CF4 in C2/c by HSE06 hybrid DFT -> calculated least direct gap 12.22 eV
ZrPd2P2 in P-3m1, (10-13) surface by r2SCAN meta-GGA -> work function 4.69 eV
Ba$_2$Mg(PO$_4$)$_2$ in No. 14 by r2SCAN meta-GGA -> volume 14.7 Å³ per atom; vs observed: volume = 14.52 Å³/atom (293 K, diffraction)
Mg$_3$Au$_2$In in No. 26, neutral magnesium vacancy defect by r2SCAN meta-GGA -> change of the net moment by a vacancy 0.00 μB
RbScSe$_2$ in No. 166 by r2SCAN+rVV10 -> formation energy -1.87 eV per atom
L10 FeNi (101) surface by r2SCAN meta-GGA -> adsorption energy of H2O by r2SCAN -0.56 eV, adsorption energy of NH3 by r2SCAN -0.88 eV, adsorption energy of H2O less that of NH3 by r2SCAN 0.318 eV
InGaSe$_3$ in No. 169 by HSE06 with spin-orbit coupling where it matters, at 300 K -> density-of-states mass of the holes in HSE06 2.61 mₑ
CaAl12 in I4/mmm, (310) surface by r2SCAN meta-GGA -> surface energy 0.93 J/m²
VMo$_2$O$_8$ (001) surface in No. 12 by r2SCAN+rVV10 -> ionization energy 7.28 eV
grossite (calcium dialuminate) by r2SCAN meta-GGA (remark: with most of the surface rearranged) -> elongation of the equilibrium shape 1.17, flatness of the equilibrium shape 1.489, share of the equilibrium shape on its main form of face 29 %, mean surface energy of the equilibrium shape 1.31 J/m², formation energy of a 5 nm particle -3.181 eV per atom, sphericity of the equilibrium shape 0.90
Mn$_4$Si$_7$ in No. 116, sulfur interstitial by r2SCAN meta-GGA -> volume that one added S atom takes up 24.0 Å³, change of the cell's net moment with one S atom added 2 μB
mercurous tungstate (Hg$_2$WO$_4$) in No. 15 by HSE06 hybrid DFT -> magnetic moment 0.00 μB per atom
TiMn$_3$ in No. 8 by r2SCAN meta-GGA -> largest atomic moment 3.74 μB, magnetisation 0.00 T, size of the spin polarisation at Fermi level 0.00 %
Al$_8$TiGe$_7$O$_{28}$ in No. 1 by HSE06 hybrid DFT -> formation energy -2.46 eV per atom
Ca$_3$Co$_{16}$AlO$_{32}$ in No. 5 by r2SCAN+U (remark: the magnetic order is undecided) -> largest atomic moment 1.86 μB, magnetisation 0.06 T
Sc$_7$In$_3$N$_2$ in No. 65 by r2SCAN meta-GGA -> elongation of the equilibrium shape 1.08, flatness of the equilibrium shape 1.578, share of the equilibrium shape on its main form of face 42 %, mean surface energy of the equilibrium shape 1.21 J/m², formation energy of a 5 nm particle -0.922 eV per atom, sphericity of the equilibrium shape 0.86